DD-RSH-CAM with spin-orbit coupling gives lithium indate (LiInO₂) (#166) a theoretical electronic band gap of 5.36 eV. When LiInO2 (tetragonal, I41/amd) is measured, the band gap is 4.0 eV (powder, UV-vis diffuse reflectance).
GGA-PBEsol predicts that L11 PtAg (R-3m) has an average volume per atom of 15.6 A^3/atom.
r²SCAN gives the (11-20) surface of Sr4TiO6 (R-3c) an adsorption energy of intact CH₄ (r²SCAN) of -0.18 eV.
r²SCAN gives CoFe₂Nb₂Si(110) (#63) a specific surface energy of 2.65 J m-2.
r2SCAN+U+rVV10 gives CuGeO3 (C2/m) a theoretical Eg (direct) of 2.39 eV. In the lab, CuGeO3 (dehydrated dioptase type, R-3) shows a band gap of 3.47 eV (powder, 300 K, UV-VIS reflectance).
HSE predicts that NiMgO₂ (#166) has a net magnetization of 0.00 μ_B/atom.
r2SCAN+U gives MoCr₂O₆ (#60) a G of 116 GPa and an elastic modulus (E) of 296 GPa.
r2SCAN+rVV10 gives RhEr₂Si₃(011) (#70) an electron work function of 3.83 eV.
r2SCAN+U (on a learned potential's structures, which DFT didn't relax again where its forces were small, with any size correction from that potential's own relaxations) predicts that TiAlO₃ (#9) (ion: O, by: vacancy, directions: 1) (remark: here with no correction for the supercell's size) has a V_O hopping barrier E_mig for the easiest percolating pathway of 0.75 eV.
r²SCAN predicts that Pd₅Ni₆W₄ (#71) has a mass density of 13.52 g cm⁻³, a cohesive energy of 5.37 eV/atom and a DOS at the Fermi level of 0.64 per eV per atom.
r2SCAN+rVV10, with faces that a learned potential relaxed and DFT didn't gives InLaAs (#129) a nanoparticle formation energy ΔEf at a size of 5 nm, using slab models relaxed only with a machine-learned interatomic potential of -0.986 eV/atom.
r2SCAN+rVV10 predicts that VTc2Sb (Fm-3m) has a net magnetization of 0.00 μ_B/atom.